Simulation summary

Ni$_{2}$AgSn$_{6}$ (C2/m, no. 12), +1.5% (001) biaxial strain / DFT-r2SCAN / mean atomic volume 21.9 Å³/atom
CaCrO4 (Imma) / DFT-PBEsol / mean atomic volume 13.8 Å³/atom; vs experiment: CaCrO4 (I41/amd): volume = 13.89 Å³/atom (diffraction)
TaAu$_{2}$Cu (P4/mmm, no. 123) / DFT-r2SCAN / mean atomic volume 15.9 Å³/atom
Cs2LiLuI6 (I4/mmm) / DFT-PBEsol / mean atomic volume 40.2 Å³/atom
CFN (Pmmn) / rev-vdW-DF2 / mean atomic volume 16.9 Å³/atom
AuCuCl$_{6}$ (R$\bar{3}$, no. 148) / SevenNet-l3i5 (machine-learned potential) / mean atomic volume 23.7 Å³/atom
BaAlInPo$_{4}$ (P422, no. 89) / DFT-r2SCAN / mean atomic volume 39.9 Å³/atom
BaSrAu$_{3}$ (Amm2, no. 38) / SOGGA / mean atomic volume 27.5 Å³/atom